## S phase (MgCuAl2), (001) surface plane, 14.1 Å film
DFT (r2SCAN) results
work function: 4.33 eV

## monoclinic PdNi5 (P2/m), (001) surface plane, 18.3 Å film
DFT (r2SCAN) results
work function: 4.81 eV

## TaNbN2 (P-6m2), (11-20) surface, 4.4 Å film
DFT-PBEsol results
work function: 4.05 eV

## PdNi (R-3m), (11-20) surface, 4.0 Å film
DFT-PBE results
work function: 4.64 eV

## orthorhombic MoSeTe (Pnma), isolated sheet, 2 layers
PBE+D3(BJ) results
work function: 4.57 eV

## Au (I4/mmm), (001) surface, 7.2 Å film
DFT-PBE results
work function: 4.87 eV
experiment: Au (fcc, Fm-3m): work function = 5.47 eV (single crystal, (001) face)

## triclinic In3GaTe4 (P-1), (010) surface plane, 20.9 Å film
rev-vdW-DF2 results
work function: 4.23 eV

## monoclinic Os2P2NCl (Pc), (010) surface plane, 11.2 Å film
DFT (LDA) results
work function: 5.40 eV

## NiSi (Pmmn), (010) surface, 16.4 Å film
DFT (r2SCAN) results
work function: 4.93 eV
experiment: NiSi (Pnma): work function = 4.82 eV

## monoclinic HfSnSe2Te2 (P2/m), isolated sheet, 1 layer
DFT-PBE results
work function: 5.62 eV

## tetragonal PtPdSi (I-4m2), (100) surface plane, 12.1 Å film
DFT (r2SCAN) results
work function: 5.03 eV

## cubic Ni2ZnCu (Fm-3m), (110) surface plane, 8.0 Å film
DFT-PBEsol results
work function: 4.88 eV

## Pd2Pt4Ge3 (Amm2), (010) surface, 17.4 Å film
AM05 results
work function: 4.81 eV

## orthorhombic TiTaO4 (Cmmm), (010) surface plane, 13.5 Å film
DFT-PBEsol results
work function: 4.32 eV

## monoclinic CoNiAl2 (P21), (001) surface plane, 13.7 Å film
WC results
work function: 4.33 eV

## ZnBi (Pbca), (001) surface, 12.4 Å film
DFT-PBE results
work function: 4.00 eV

## ε-TaN (P-62m), (10-10) surface plane, 16.4 Å film
DFT-PBEsol results
work function: 4.44 eV
experiment: TaN (phase not stated): work function = 4.3 eV (film, approximate, gate metal)

## monoclinic HfTi2 (C2/m), (110) surface plane, 8.6 Å film
DFT-PBE results
work function: 3.38 eV

## monoclinic VReSi4 (C2/m), (100) surface plane, 15.4 Å film
DFT (r2SCAN) results
work function: 4.59 eV

## NbMo2 (P-3m1), (10-10) surface, 15.5 Å film
WC results
work function: 4.07 eV

## orthorhombic NaAuPb (Fmmm), (110) surface plane, 7.3 Å film
optB88-vdW results
work function: 3.60 eV

## orthorhombic NiGe (Pnma), (110) surface plane, 8.7 Å film
DFT (LDA) results
work function: 4.58 eV

## tetragonal Ti2Ag (I4/mmm), (001) surface plane, 17.9 Å film
DFT-PBE results
work function: 3.91 eV

## orthorhombic TaWMo (Fmm2), (100) surface plane, 7.9 Å film
DFT-PBE results
work function: 4.06 eV

## tetragonal HfSiSe (P4/nmm), (100) surface plane, 3.6 Å film
HSEsol results
remark: doubtful
work function: 4.66 eV

## MoPb2 (P6222), (0001) surface, 7.6 Å film
PBEsol0 results
work function: 4.25 eV

## cubic TaC, (110) surface plane, 4.7 Å film
DFT (r2SCAN) results
work function: 4.14 eV
experiment: TaC (Fm-3m): work function = 3.8 eV

## C40 NbSi2 (P6422), (0001) surface plane, 4.4 Å film
DFT-PBEsol results
work function: 4.40 eV
experiment: NbSi2 (P6222): work function = 4.18 eV (298 K)

## hexagonal FeSe, (11-20) surface plane, 7.7 Å film
DFT-PBE results
work function: 5.18 eV
experiment: FeSe (P4/nmm): work function = 5.05 eV (on the (001) face, by laser photoemission, on a cleaved crystal)

## trigonal Ti3CN2 (P-3m1), (10-10) surface plane, 10.5 Å film
vdW-DF-cx results
work function: 3.98 eV

## cubic LiAg2Cd (Fm-3m), (110) surface plane, 11.7 Å film
PBE+D3 results
work function: 3.98 eV

## cubic LaB6 (Pm-3m), (111) surface plane, 9.5 Å film
PW91 results
work function: 4.08 eV
experiment: work function = 2.8 eV (single crystal, (111) face, 300 K, field-emission retarding potential)